DFT results

vdW-DF run on CsKH2 in R3m finished: volume per atom = 28.8 Å³ per atom
PET-OMat-S (machine-learned potential) run on YLu2Cd3 in P-3m1, #164 finished: volume per atom = 25.3 Å³ per atom
HSE12 run on barium cuprate (BaCuO2) in Cmmm, #65 finished: volume per atom = 15.0 Å³ per atom
optB88-vdW run on TiTaRu4Al2 in P4/mmm, #123 finished: volume per atom = 14.4 Å³ per atom
hybrid DFT (HSE06) run on Pb4MgS3Se2 in I4mm, #107 finished: volume per atom = 26.4 Å³ per atom
vdW-DF3-opt1 run on Si2CGe in P3m1, #156, +1.6% equibiaxial strain in (0001) finished: volume per atom = 15.6 Å³ per atom
optB86b-vdW run on GeMo2SiSb2 in P-4m2, #115 finished: volume per atom = 18.0 Å³ per atom
N12-SX run on ZB gallium arsenide finished: volume per atom = 23.1 Å³ per atom [experiment: volume = 22.59 Å³/atom (diffraction)]
MACE-MPA-0 (machine-learned potential) run on In3Al3N2As4 in P3m1 finished: volume per atom = 21.6 Å³ per atom
r2SCAN+D4 run on SrCdS2O8 in R-3, #148 finished: volume per atom = 12.4 Å³ per atom
rVV10 run on YHSe2 in P21/m finished: volume per atom = 24.4 Å³ per atom
hybrid DFT (HSE06) run on Sc2GeSe in R-3m finished: volume per atom = 20.9 Å³ per atom
hybrid DFT (HSE06) run on LaFe2Ga2 in I4/mmm finished: volume per atom = 19.6 Å³ per atom
r2SCAN+D3(BJ) run on HfAu3 in R-3m finished: volume per atom = 18.2 Å³ per atom
HISS run on Nb3Al2 in P4/mbm, #127 finished: volume per atom = 16.8 Å³ per atom
DFT (r2SCAN) run on MnCoZn4 in P4/mmm, #123 (remark: doubtful: the cell isn't fully relaxed) finished: volume per atom = 13.4 Å³ per atom
DFT (r2SCAN) run on Cs2Na3LiAsP in Pm, #6 finished: volume per atom = 31.3 Å³ per atom
r2SCAN+D3(BJ) run on zirconium diselenide (ZrSe2) in R-3m, #166, pressurized to 2 GPa finished: volume per atom = 24.8 Å³ per atom
DFT (r2SCAN) run on ScAlWO6 in P-31c, #163 finished: volume per atom = 10.4 Å³ per atom
DFT (PBEsol) run on Ge5Si in I-4m2, #119, -0.8% equibiaxial strain in (001) finished: volume per atom = 22.0 Å³ per atom
PET-OMat-S (machine-learned potential) run on TaNbWRu3 in Pm finished: volume per atom = 15.7 Å³ per atom
DFT (r2SCAN) run on CaCoAuGe2 in F222, #22 (remark: doubtful) finished: volume per atom = 18.5 Å³ per atom
PET-OMAD-S (machine-learned potential) run on CsH2N in Cm, #8 finished: volume per atom = 18.3 Å³ per atom
hybrid DFT (HSE06) run on Pb3CdSe2Te2 in R3m finished: volume per atom = 30.2 Å³ per atom
PET-OMat-S+D3(BJ) (machine-learned potential) run on La2SH4 in R-3m finished: volume per atom = 14.2 Å³ per atom
vdW-DF2 run on Ti5HfCN5 in P3m1 finished: volume per atom = 10.6 Å³ per atom
vdW-DF-cx run on zirconia (ZrO2) in C2/m, #12 finished: volume per atom = 14.8 Å³ per atom [experiment: ZrO2 (P21/c): volume = 11.73 Å³/atom (298 K, diffraction)]
optB86b-vdW run on Ge2BiSbTe5 in R3m, #160 finished: volume per atom = 31.2 Å³ per atom
SevenNet-0 (machine-learned potential) run on Ta2WCu in Fm-3m, #225 finished: volume per atom = 16.2 Å³ per atom
DFT (PBEsol) run on hexagonal magnesium boron nitride, +1.5% equibiaxial strain in (0001) finished: volume per atom = 12.7 Å³ per atom [experiment: unstrained Mg3BN3 (P63/mmc): volume = 12.46 Å³/atom (diffraction)]
BEEF-vdW run on HfZrTiTeS5 in P1, #1 finished: volume per atom = 25.0 Å³ per atom
PET-OMat-S (machine-learned potential) run on wurtz-stannite MnCu2SiS4 finished: volume per atom = 18.6 Å³ per atom